ScRhCuSi2 (F222) | PET-MAD-S 1.6 (machine-learned potential) | volume 15 Å³ per atom
SrCa3S4 (P4/mmm) | PBEsol | volume 23 Å³ per atom
Hf4Au4InGa3 (P-43m), external pressure of 2 GPa | HSE06 | volume 20 Å³ per atom
Si5C (I-4m2) | MEAM (force field) | volume 17 Å³ per atom
alpha-quartz SiO2 (P3221) | r2SCAN | volume 13 Å³ per atom; vs experiment: volume = 12.58 Å³/atom (diffraction)
GaSb-I | r2SCAN | volume 29 Å³ per atom
Cd3HgSe4 (R3m) | LDA | volume 28 Å³ per atom
NbMo (Fd-3m) | r²SCAN-L | volume 17 Å³ per atom
TaFe2Ni (P4/mmm), external pressure of 2.5 GPa | PET-OMat-S (machine-learned potential) | volume 12 Å³ per atom
Zr3CuAu2Ga3Sn3 (P-1), under biaxial strain of -2% in the (010) plane | HISS | volume 18 Å³ per atom
Ti2CP (P63/mmc) | LAK | volume 13 Å³ per atom
Sr2AuN (R-3m) | HSE06 | volume 25 Å³ per atom; vs experiment: Sr2AuN (Cmcm): volume = 23.61 Å³/atom (diffraction)